DFT results

Li₂Sn₅ (100) surface (space group P4/mbm, tetragonal), 5.1 Å thick layer | vdW-DF-cx | surface formation energy 0.65 J m-2
2H-SnS2 (space group P-3m1), sheet, 3 layers | r2SCAN+rVV10 | ionization potential 7.00 eV; vs expt.: SnS2 (P-3m1): ionisation energy = 6.44 eV (single crystal, 300 K, slight surface contamination, possible band bending, XPS)
NaCl-type CsI | LDA | G_VRH 5.17 GPa | polycrystalline Young's modulus (Hill) 13.81 GPa | C11 36.77 GPa | C12 2.76 GPa | C44 1.63 GPa | polycrystalline Poisson's ratio ν (Hill average) 0.337; vs expt.: CsI (CsCl type, Pm-3m): shear modulus = 7.3 GPa, Poisson's ratio = 0.258 (298 K, Hill average of measured single-crystal constants, ultrasonic pulse); CsI (Pm-3m): Young's modulus = 18 GPa
In₂AlAsSb₂ (010) surface (space group Imm2, orthorhombic), 13.2 Å thick layer | PET-OMAD-S (machine-learned potential) | surface formation energy 0.42 J m-2
MnO2 (space group P42nm) | r2SCAN | highest spin magnetic moment among all atomic sites 2.700 μB; vs expt.: MnO2 (rutile, P42/mnm): ordered moment = 2.34 μB (for Mn, neutron scattering)
fcc La (001) surface (space group Fm3̄m, cubic), 12.8 Å thick layer | LDA | work function φ 3.00 eV; vs expt.: La (α, hexagonal, P63/mmc): work function = 3.5 eV
ZrSi2GeO8 (space group P2/m) | MACE-MPA-0 (machine-learned potential) | volume per atom 9.6 A^3/atom
LiOH, neutral hydrogen vacancy defect in a sheet, 24-site supercell | revPBE (remark: doubtful) | ionization potential 5.27 eV